- MgGaAlTe4 in I-4, (102) surface: DFT-r2SCAN surface energy 0.4 J/m²
- matlockite (lead chlorofluoride): DFT-HSE06 calculated least direct gap 4.59 eV [experiment: band gap = 5.2 eV (single crystal, reflection spectroscopy)]
- monoclinic TlYP2Se6 in P21: DFT-HSE06 calculated band gap 2.1 eV
- W2Fe21C6 in Fm-3m: DFT-r2SCAN volume 10 Å³ per atom
- cubic Y3In5O12 in Ia-3d, temperature: 600: Boltzmann equation in r2SCAN mean width of the phonons, as a share of their frequency, at 600 K by the Boltzmann equation in r2SCAN 10.70 %
- Mg2CdO3 in I4/mmm: r2SCAN+rVV10 formation energy -2.3 eV per atom
- TiV2MoZn2C2 in P3m1: DFT-r2SCAN formation energy -0.4 eV per atom
- scheelite-type calcium tungstate: r2SCAN+U shear modulus 38 GPa, Young's modulus 99 GPa [experiment: shear modulus = 37.41 GPa (tetragonal, 293 K, Hill average of single-crystal elastic constants), Young's modulus = 96 GPa]
- tetragonal Lu5Ni2Pb in I4/mcm: DFT-r2SCAN bulk modulus 68 GPa
- tetragonal ZrSiPo in P4/nmm: DFT-r2SCAN depth of absorption at 30.4 nm by TDDFT 19.5 nm, depth of absorption at 58.4 nm by TDDFT 74.5 nm, reflectance at 30.4 nm by TDDFT 0.57 %, reflectance at 58.4 nm by TDDFT 4.2 %
- tetragonal AgMg2GaS4 in I-42m, (102) surface: DFT-r2SCAN surface energy 0.6 J/m²
- Ba3Mn2O8 in R-3m: r2SCAN+U net magnetic moment 0.0 μB per atom
- monoclinic Li2SnS3 in Cc: r2SCAN+rVV10 calculated band gap 2.3 eV [experiment: Li2SnS3 (monoclinic, C2/c): band gap = 2.38 eV]
- orthorhombic Ga2AlN3 in Cmc21: DFT-r2SCAN net magnetic moment 0.0 μB per atom
- hexagonal Sc7P3 in P63mc, (11-22) surface: r2SCAN+rVV10 surface energy 1.6 J/m²
- MgCdGe2As4 in I-4, temperature: 900, bands: hse06, carriers: electrons, doping: 19: strained cells' stresses (r2SCAN) longitudinal modulus, as AMSET was given it 101 GPa